Calculated properties

AlNaTe2 (No. 33)
functional: DFT-r2SCAN
calculated minimum direct band gap: 2.93 eV

Ag2Au3Ca (No. 191)
functional: DFT-r2SCAN
E_form: -0.34 eV per atom

FOSc (No. 109)
functional: DFT-r2SCAN
density: 3.19 g/cm³
atomisation energy per atom: 6.51 eV per atom

selenospinel CuRh2Se4
functional: DFT-r2SCAN
net magnetization: 0.00 μB per atom

BaMg2Se3 (No. 36)
functional: DFT-r2SCAN
net magnetization: 0.00 μB per atom

Cu2GeS4Sr (No. 154)
functional: DFT-HSE06
mean atomic volume: 21.0 Å³ per atom
measured: Cu2GeS4Sr (P32): volume = 20.81 Å³/atom (diffraction)

tetragonal FLaSe
functional: DFT-HSE06
calculated energy gap: 1.99 eV
measured: band gap = 2.3 eV (powder, diffuse reflectance)

SrZn2P2 (P-3m1)
functional: HSE06 with spin-orbit coupling where it matters
conduction-band effective mass: 0.34 m₀

Br6Cs2GePb (No. 225)
functional: r2SCAN+rVV10, averaged at 300 K
direction-averaged hole mass: 0.12 m₀

F6H3N (No. 1)
functional: r2SCAN+D4
net magnetization: 0.00 μB per atom

IScTe (No. 216)
functional: r2SCAN+D4, averaged at 300 K
direction-averaged hole mass: 1.04 m₀

LaAlPb (I41md)
functional: DFT-r2SCAN
net magnetization: 0.00 μB per atom

CdSb2S3Br2 (P-3m1)
functional: DFT-HSE06
calculated energy gap: 1.11 eV

Li2PtSn (No. 216)
functional: DFT-PBEsol
density: 8.81 g/cm³
DOS(EF): 0.33 per eV per atom

AlMoNb2Zr2 (No. 12)
functional: DFT-r2SCAN
mean atomic volume: 19.0 Å³ per atom

CsBr3 (Pnma)
functional: r2SCAN+rVV10
pressure derivative of the average refractive index (dn/dP): 71.47 10⁻³ per GPa
largest longitudinal-mode acousto-optic figure of merit: 258.27 10⁻¹⁵ s³/kg
highest value of the Brillouin figure n⁷p²/(ρv): 2215.7 10⁻⁹ m² s/kg

BiBr5Si (No. 11)
functional: r2SCAN+D4
mean atomic volume: 37.0 Å³ per atom

CSb2Ti2 (No. 166)
functional: r2SCAN+rVV10
density: 6.23 g/cm³
energy above the convex hull of competing phases: 46 meV per atom
atomisation energy per atom: 5.26 eV per atom
DOS(EF): 0.37 per eV per atom

In2NbS2 (No. 160), wavelength: 633, thickness: 10
functional: DFT-r2SCAN
minimum plasma frequency over polarization directions: 1.32 eV
energy width ΔE of the transparent range above the lowest plasmon resonance: 0.00 eV
reflectance R at λ = 633 nm: 66 %
Q_LSP (−ε′/ε″) at 633 nm: 0.46
CIELAB lightness: 78
CIELAB a*: 9

BaCaRh2H6 (P4mm)
functional: DFT-r2SCAN
ρph(300 K) along the best-conducting direction (r2SCAN): 2.31 μΩ·cm
r2SCAN electrical resistivity anisotropy ratio (max/min): 20.11
electrical resistivity due to phonon scattering at 77 K, calculated with Ziman's formula and the r2SCAN functional: 0.35 μΩ·cm
temperature coefficient of the phonon-limited resistivity at 300 K: 0.667 % per K
r2SCAN Drude scattering time τ at 300 K: 64.9 fs
plasma energy ħω_p (r2SCAN): 4.72 eV

CdSb4Se7 (No. 164)
functional: r2SCAN+D4
calculated Kane parameter Ep for the transition across the lowest direct bandgap: 0.51 eV
calculated absorption onset relative to the band gap: 0.45 eV

Na3NbO4 (P1)
functional: DFT-r2SCAN
mean atomic volume: 13.4 Å³ per atom
measured: Na3NbO4 (C2/m): volume = 12.25 Å³/atom (300 K, diffraction)

C2ThU (No. 166)
functional: DFT-r2SCAN
density: 12.19 g/cm³
energy above the convex hull of competing phases: -17 meV per atom
atomisation energy per atom: 7.02 eV per atom
DOS(EF): 0.47 per eV per atom

NiIrBe2 (Fm-3m)
functional: DFT-r2SCAN
mean atomic volume: 9.8 Å³ per atom